Computed values

## Ta4Ni5Ir3 (C2/m)
HSE06 results
volume: 13.8 Å³ per atom

## Mg3BN3 (P4/mmm)
PET-MAD-S 1.6 (machine-learned potential) results
volume: 10.7 Å³ per atom
lab value: Mg3BN3 (P63/mmc): volume = 12.46 Å³/atom (diffraction)

## Zn4S3Se (Amm2)
PET-OMAD-S+D3(BJ) (machine-learned potential) results
volume: 19.4 Å³ per atom

## TbOF (P4/nmm)
PBEsol results
volume: 11.7 Å³ per atom

## Ba2PbSiSe6 (C2)
AM05 results
volume: 31.3 Å³ per atom

## Sr2CN2F2 (P-3m1), -1% axial strain in the [1-100] direction
optPBE-vdW results
volume: 17.2 Å³ per atom

## ScS (P63/mmc)
PBEsol results
volume: 17.4 Å³ per atom
lab value: ScS (Fm-3m): volume = 17.23 Å³/atom (diffraction)

## Y2W2O9 (P-1)
PBEsol results
volume: 12.1 Å³ per atom

## Cu2GaBTe2Se2 (C2)
PBEsol results
volume: 21.4 Å³ per atom

## ordered In0.2Al0.8Sb (I-4)
LDA results
volume: 29.7 Å³ per atom

## LaCuTe2 (P-421m)
SevenNet-l3i5 (machine-learned potential) results
volume: 32.3 Å³ per atom

## Al4NAs2P (I-4)
HSE06 results
volume: 18.3 Å³ per atom

## Ta3HfC4 (Pmmm)
r2SCAN results
volume: 11.4 Å³ per atom

## monoclinic GaTe
rVV10 results
volume: 31.4 Å³ per atom
lab value: volume = 29.94 Å³/atom (diffraction)

## SrLaO4 (Cm), +1.5% isotropic strain within the (100) plane
HSE06 results
volume: 16.8 Å³ per atom

## Sr2AgSb (R-3m)
MACE-MPA-0 (machine-learned potential) results
volume: 32.0 Å³ per atom